{"compound": "yttrium scandium oxide Y3ScO6", "space_group": "R3", "system": "uniaxial strain ε = -0.8% along [0001]", "method": "DFT-HSE06", "mean atomic volume [Å³/atom]": 13.6}
{"compound": "C6H16Cu2N2O12", "space_group": "P-1", "system": "under 1 GPa", "method": "rVV10", "mean atomic volume [Å³/atom]": 8.7, "expt.": "C6H16Cu2N2O12 (P-1) at ambient pressure: volume 9.22 Å³/atom (293 K, diffraction)"}
{"compound": "hafnium zirconium nitride HfZr2N2", "space_group": "Immm", "method": "r2SCAN+SOC", "mean atomic volume [Å³/atom]": 14.4}
{"compound": "C2H4N2Se2", "space_group": "P21/c", "system": "under 1 GPa", "method": "r2SCAN+D3(BJ)", "mean atomic volume [Å³/atom]": 12.5}